Computed values

Rh3Au (Pm-3m), on the lattice of Pt3Au by MACE-MPA-0 (machine-learned potential) (remark: without LO-TO splitting) => highest optical phonon frequency at Γ 150 cm-1
Br5N2P (P1) by r2SCAN+D3(BJ) => volume per atom 31.1 Å3/atom
RuPt2AgRh4 (R-3m) by GAM (remark: doubtful: it includes the strain energy of another functional's geometry) => enthalpy of formation 0.28 eV per atom
rubidium vanadium oxide (RbV4O9) (Ama2) by PBE+U => volume per atom 17.1 Å3/atom
U-Al compound UAl2 (Fd-3m), +3% axial strain along [001] at fixed cross-section by CHGNet 0.3.0 (machine-learned potential) => E_strain 3.827 meV atom⁻¹, axial stress under uniaxial loading (tensile positive) 2.150 GPa
CHfNbSi (P-3m1) by PBEsol+DMFT => largest persistent d-electron local moment in the paramagnet 0.070 μB, max. instantaneous d moment 1.694 μB, quasi-particle mass in units of the bare band mass 1.034
rubidium cerium sulfide (RbCeS2) (R-3m) by r2SCAN meta-GGA => magnetization M 0.25 Bohr magnetons per atom
Cu-Al-Pt compound Cu10AlPt (P-62m) by SCAN+rVV10 => N(E) within ~0.4 eV of EF 0.344 states/eV per atom
scandium chromium nitride (Sc3CrN) (Pm-3m) by r2SCAN meta-GGA (remark: not the ground state) => density ρ 3.746 g/cc, mean nearest-neighbour distance 2.418 Å, unit-cell edge length a 4.466 Å, ⟨dNN⟩ (Cr site, 12-fold coordination) 3.158 Å
B2GaMn5 (I4/mcm) by SevenNet-0 (machine-learned potential) (remark: without LO-TO splitting) => highest optical phonon frequency at Γ 598 cm-1
In7Sn5 (Pmm2) by r2SCAN+SOC => enthalpy of formation 0.10 eV per atom
CdGeP2 (Cm) by PET-OMAD-S (machine-learned potential) => volume per atom 22.7 Å3/atom; vs expt.: CdGeP2 (I-42d): volume = 22.15 Å³/atom (diffraction)
lead bismuth hafnium oxide (PbBi2HfO6) (R3) by AM05 => computed smallest direct gap 2.562 eV
strontium gallium arsenide (Sr3Ga2As4) (C2/c), -1.6% equibiaxial strain in (100) by HSE06 hybrid DFT => computed smallest direct gap 1.492 eV, E_strain 5.119 meV atom⁻¹, mean in-plane stress (negative in compression) -1.720 GPa
strontium tin platinum oxide (Sr2SnPtO6) (Fm-3m) by r2SCAN meta-GGA => enthalpy of formation -2.04 eV per atom
Ti-V-W compound TiV3W8 (P-4m2) by DFT (PBEsol) => N(E) within ~0.4 eV of EF 1.087 states/eV per atom, near-EF spin polarization 11.43 %, largest local spin magnetic moment μ_spin 0.569 μB
cesium manganese antimonide (CsMnSb) (P4/nmm), in the unit cell of RbMnSb by SCAN => direction-averaged hole mass mh (harmonic mean) 0.688 mₑ, largest local spin magnetic moment μ_spin 4.192 μB; vs expt.: unstrained CsMnSb (P4/nmm): ordered moment = 4.31 μB (powder, for Mn, 10 K, neutron diffraction)
Ga2Sb2Se3Te3 (P2/m) by r2SCAN+rVV10 => N(E) within ~0.2 eV of EF 0.330 states/eV per atom
W2RuPt9 (P4/mmm) by HISS => N(E) within ~0.4 eV of EF 0.604 states/eV per atom
D022 AlNi3 by PET-OMat-S (machine-learned potential) => enthalpy of formation -0.41 eV per atom; vs expt.: AlNi3 (α', Pm-3m): formation enthalpy = -150.8 kJ/mol, or -0.3907 eV/atom
Ti-Mo compound Ti5Mo4 (P-3m1), -1.2% equibiaxial strain in (10-10) by r2SCAN+SOC => N(E) within ~0.2 eV of EF 1.075 states/eV per atom
Ca2SSe (I-42d) by HSE06 hybrid DFT => computed E_gap 4.21 eV
calcium uranium oxide (CaUO4) (R-3m) by DFT (PBEsol) => unit-cell edge length a 3.846 Å, unit-cell edge length c 17.56 Å, density ρ 7.574 g/cc, mean nearest-neighbour distance 2.146 Å; vs expt.: a = 3.878, c = 17.564 Å, density = 7.45 g/cm³
C2Ge2Ta3Ti (P3m1) by HSE06 hybrid DFT => N(E) within ~0.2 eV of EF 0.378 states/eV per atom, shear modulus (VRH average) 92.12 GPa, polycrystalline Young's modulus (Hill) 241.1 GPa, elastic stiffness c11 280.4 GPa, elastic stiffness c12 173.2 GPa, elastic stiffness c13 162.6 GPa
chromium tantalum niobium boride (CrTa4NbB6) (P2/m) by r2SCAN meta-GGA => unit-cell edge length a 5.532 Å, unit-cell parameter b 3.203 Å, unit-cell edge length c 7.833 Å, density ρ 11.17 g/cc, mean nearest-neighbour distance 2.232 Å, angle between the a and c axes of the conventional cell 90.17 °
BaAuSn (Pnma) by r2SCAN meta-GGA (remark: doubtful: it includes the strain energy of another functional's geometry) => enthalpy of formation -0.73 eV per atom
α-Ga4GeO8 (C2/m) by HSE06 hybrid DFT => computed smallest direct gap 4.201 eV
C5Si2Ta2Ti (P3m1) by DFT (PBEsol) => volume per atom 12.3 Å3/atom
Al4As3Ga2N3 (Cm), +1% axial strain in the [010] direction by DFT (PBEsol) => volume per atom 16.0 Å3/atom
KMg4PAs2 (P4/mmm) by QSGW => computed smallest direct gap 2.300 eV
G-phase Al12Mn, -0.75% axial strain in the [111] direction by r2SCAN meta-GGA => N(E) within ~0.4 eV of EF 0.265 states/eV per atom, E_strain 0.503 meV atom⁻¹, axial stress under uniaxial loading (tensile positive) -1.423 GPa
Co-Pd-Zn compound CoPd2Zn (P4mm), biaxially strained by +1.5% in the (001) plane, cell otherwise fixed by MVS => N(E) within ~0.2 eV of EF 0.667 states/eV per atom, average Fermi velocity 3.360 10⁵ m/s, near-EF spin polarization -50.75 %, largest local spin magnetic moment μ_spin 1.982 μB